Computed values

With AM05, we obtain for HfZrB4 (space group P6/mmm) a density of states within about 0.2 eV of the Fermi energy of 0.096 states/eV per atom.

Calculations on rhombohedral In3Al4Sb7 (space group R3m, No. 160) with r2SCAN yield a conduction-band effective mass of 0.07 m₀.

Calculations on cubic MgNi3S4 (space group P-43m, No. 215) with MACE-MPA-0 (machine-learned potential) yield a wavenumber of the lowest-lying optical phonon at the Brillouin zone centre (negative if imaginary) of 87.68 cm^-1.

With r2SCAN, we obtain for NiAs-type ScTe (biaxially strained by -1% in the (11-20) plane) (remark: without LO-TO splitting) a top zone-centre optical mode of 219 cm^-1.

With PBEsol, we obtain for tetragonal Zr4AgAl3 (space group I4/mmm, No. 139) a bulk modulus B_0 of 112 GPa.

Calculations on tetragonal HfZrN2O (space group I4mm, No. 107) with LDA (VWN) yield a calculated minimum direct band gap of 1.946 eV.

Calculations on 2H-NbSe2 (space group P63/mmc) (+1.5% shear strain between [1-100] and [0001]) with HISS yield a calculated energy gap of 0.00 eV. As measured, unstrained NbSe2 (2H, P63/mmc) has a band gap of 0 eV (a metal, no gap).

Calculations on monoclinic Cs3Rb3Cl2Br4 (space group C2, No. 5) with HSE12 yield a conduction-band effective mass of 0.39 m₀.

Calculations on cubic Co2Si (space group Fm-3m, No. 225) ((001) in-plane biaxial strain of +2%, no out-of-plane cell relaxation) with PBEsol yield a magnetization M of 0.19 μ_B/atom.

Calculations on rhombohedral Mg2Cd3Se5 (space group R-3m, No. 166) (+5.4% shear deformation between [1-100] and [11-20]) with r2SCAN yield a wavenumber of the lowest-lying optical phonon at the Brillouin zone centre (negative if imaginary) of 36.06 cm^-1.

With PBEsol, we obtain for rock-salt TaC (space group Fm-3m, No. 225) (+2.25% shear deformation between [001] and [110]) a density of states within about 0.2 eV of the Fermi energy of 0.311 states/eV per atom, an average v_F of 9.490 10⁵ m/s, an orientationally averaged unscreened plasma frequency of 8.314 eV, a mean ρ_0 × λ over crystal directions of 6.914 10⁻¹⁶ Ω m², an energy relative to the unstrained structure of 3.433 meV atom⁻¹ and a shear stress of 4.449 GPa. Measurements on unstrained TaC (Fm-3m) find a plasma energy of 7.9 eV (fit to optical phase data).

Calculations on Mn3Al2Sn (space group P-3m1) with LDA yield a magnetization M of 0.70 μ_B/atom.